DFT results

According to r2SCAN, hexagonal VS [P-6m2, no. 187] has a worst-axis ρ0λ of 14.3 ×10⁻¹⁶ Ω m².
According to r2SCAN, Y2ZrRhPt2Zn3 [Amm2] has an imaginary part of the interband dielectric function at 3 eV of 14 and an imaginary part of the interband dielectric function at 5 eV of 7.9.
According to r²SCAN+rVV10, tetragonal Ga3LiI4 [I4/mmm, no. 139] has a computed direct band gap with SOC of 1.31 eV.
At the r2SCAN level, orthorhombic AlCo2Pr2 [Immm, no. 71] shows an unscreened Drude plasma frequency ħω_p of 3.35 eV, a minimum principal-axis bare plasma energy ħω_p,min of 2.66 eV, a lowest-energy plasmon of 13.04 eV, a plasmonic FOM (−Re ε/Im ε) at 633 nm of 0.18, a solar absorptivity of the opaque material of 41 % and a light transmittance τv of a 10 nm layer of 23 %.
At the r²SCAN+rVV10 level, Cs2TaCl6 [Fm-3m] shows an absolute value of eQV_zz/h at the tantalum nucleus of 2096 MHz, a highest ν_NQR(Ta) of 449 MHz, a Vzz(Cl) of 7.62 ×10²¹ V/m², a Cl-site field-gradient asymmetry parameter of 0.39, an absolute value of eQV_zz/h at the chlorine nucleus of 15.0 MHz and a highest ν_NQR(Cl) of 7.71 MHz.
At the r2SCAN level, orthorhombic Ga2Ta3Hf [Fmm2, no. 42] shows a reflectance at 450 nm of 51 %, a reflectance at 550 nm of 50 %, a reflectance at 633 nm of 52 % and a reflectance at 650 nm of 52 %.
At the r2SCAN level, CeIr3B2 [P6/mmm] shows a B 2p orbital occupancy per atom of 2.5 and a normalized first moment of the occupied B 2p projected density of states about EF of -5.17 eV.
At the r2SCAN level, monoclinic ordered CoAs0.25P0.75 [Pm, no. 6] shows a bulk modulus B of 187 GPa.
Measurements on Na5Fe3F14 (chiolite type) find a saturation moment per atom of 0.226 μB. At the r²SCAN+U level, Na5Fe3F14 [P21/c] shows a magnetization M of 0.2 μB/atom.
At the r²SCAN+rVV10 level, monoclinic TlRbGeOSeS [C2/m, no. 12] shows an effective hole mass parallel to b of 0.22 m0, a hole effective mass mh* at 8° from [100] of 8.9 m0 and a hole effective mass at 8° from the normal to the ab plane of 16 m0.
According to r2SCAN, CsCl-type RhHo has a second-order elastic constant C11 of 175 GPa, a second-order elastic constant C12 of 99.2 GPa and a second-order elastic constant C44 of 39.4 GPa.
According to r2SCAN, Lu5Ga3 [P63/mcm] has a Vzz(Ga) of 8.84 ×10²¹ V/m², a Ga-site field-gradient asymmetry parameter of 0.20, an absolute value of eQV_zz/h at the gallium nucleus of 36.6 MHz and a highest ν_NQR(Ga) of 18.4 MHz.
At the r2SCAN level, tetragonal Ga2Cu2Ca [I4/mmm, no. 139] shows an average Ca Bader charge of 1.42 e, an average Cu Bader charge of -0.41 e and an average Ga Bader charge of -0.30 e.
At the r2SCAN level, monoclinic YP5O14 [C2/c, no. 15] shows a bulk modulus divided by modulus of rigidity of 1.64, a longitudinal sound velocity of 6.08 km s⁻¹, a S-wave velocity VS of 3.52 km s⁻¹, a Debye velocity of 3.91 km s⁻¹, a Debye temp. of 497 K and an amorphous limit of the lattice thermal conductivity of 1.3 W/mK.
At the HSE06 level, tetragonal Fr2TeCl4 [I4/mmm, no. 139] shows a computed minimum direct band gap of 3.32 eV, a computed energy gap including spin-orbit interaction of 3.26 eV and a computed direct band gap with SOC of 3.32 eV.
According to r²SCAN+rVV10 shifted to the HSE06 gap, monoclinic C3H7BaN3O3S3 [P21/c, no. 14] has an index of refraction along b at a wavelength of 589 nm of 1.91, a RI at 589 nm (35° from the c axis) of 2.01 and a refractive index at 589 nm for light polarized at 32° to a of 2.12.
According to r2SCAN, Cu3Ag4 [I4/mmm] has an absorption cross section per particle volume (C_abs/V) for a small sphere immersed in water, 400 to 700 nm of 33 μm²/μm³ and an absorption cross section per particle volume (C_abs/V) for a small sphere immersed in water, 700 to 1350 nm of 0.82 μm²/μm³.
At the r²SCAN+rVV10 level, orthorhombic ScY3Sb2 [Ibam, no. 72] shows an Y 4d projected DOS at the Fermi level (states/eV per Y atom) of 0.81, a Sc 3d projected DOS at the Fermi level (states/eV per Sc atom) of 0.92, a Sb 5s projected DOS at the Fermi level (states/eV per Sb atom) of 0.005 and a Sb 5p projected DOS at the Fermi level (states/eV per Sb atom) of 0.078.
Experimentally, IrBaO3 (Pm-3m) has a volume of 13.79 Å³/atom (diffraction). According to r2SCAN, 9R polytype of IrBaO3 [R-3m, no. 166] has an atomic volume of 14 Å3/atom.
According to r2SCAN, tetragonal AlZn3Ni4 [P4/mmm, no. 123] has a real dielectric function ε1(633 nm) of -7.7 and an imaginary dielectric function ε2(633 nm) of 13.
According to r2SCAN, tetragonal Fe4YAs2 [P42/mnm, no. 136] has an atomic volume of 15 Å3/atom.
At the r²SCAN+U level, orthorhombic MnBiCa2O6 [Cmc21, no. 36] shows a bulk modulus divided by modulus of rigidity of 2.19, a longitudinal sound velocity of 4.79 km s⁻¹, a S-wave velocity VS of 2.55 km s⁻¹, a Debye velocity of 2.85 km s⁻¹, a Debye temp. of 348 K and an amorphous limit of the lattice thermal conductivity of 0.93 W/mK.
According to r2SCAN, IrCu7Zn3 [Cm] has a NN Cu–Zn separation of 2.41 Å, a closest Cu–Cu contact distance of 2.43 Å and a NN Ir–Zn separation of 2.55 Å.
At the r2SCAN level, orthorhombic Ni5Co [Amm2, no. 38] shows a second-order elastic constant C44 of 87.2 GPa, a second-order elastic constant C55 of 73.5 GPa and a second-order elastic constant C66 of 59.8 GPa.
At the r2SCAN level, Mg5IrAg [P4/mmm] shows an atomic volume of 20 Å3/atom.
According to r²SCAN+U, monoclinic KGeWO5 [C2/c, no. 15] has an average tungsten spin moment with its induced spin polarisation included of 1 μ_B.
According to r²SCAN+rVV10, monoclinic Sc2CeCs2Se6 [C2/m, no. 12] has a ∂Eg/∂p of 14.5 meV/GPa, a computed volumetric deformation potential of the energy gap of -0.49 eV, a computed rate of change of the minimum vertical gap with the natural logarithm of volume of -0.59 eV and a hydrostatic bulk modulus of 33.9 GPa.
At the r2SCAN level, orthorhombic Au2IrY5 [Pbam, no. 55] shows an imaginary part of the interband dielectric function at 0.5 eV of 75, an imaginary part of the interband dielectric function at 0.75 eV of 46, an imaginary part of the interband dielectric function at 1 eV of 31, an imaginary part of the interband dielectric function at 1.25 eV of 23, an imaginary part of the interband dielectric function at 1.5 eV of 20 and an imaginary part of the interband dielectric function at 2 eV of 15.
According to r2SCAN, trigonal Sn2CaRa3O6 [P-3m1, no. 164] has an average QTAIM atomic volume of Ra of 28.5 Å³, an average QTAIM atomic volume of Ca of 11.2 Å³, an average QTAIM atomic volume of Sn of 25.7 Å³ and an average QTAIM atomic volume of O of 15.7 Å³.
According to r2SCAN, hexagonal SnRhHf [P-62m, no. 189] has a Sn 5p orbital occupancy per atom of 2.9 and a normalized first moment of the occupied Sn 5p projected density of states about EF of -3.85 eV.
At the r²SCAN+rVV10 level, La8GeBi3Te4 [R-3m] shows a worst-axis ρ0λ of 26.7 ×10⁻¹⁶ Ω m².
According to r2SCAN, Cu2Si2AsP3 [C2] has a computed energy band gap of 0.0 eV.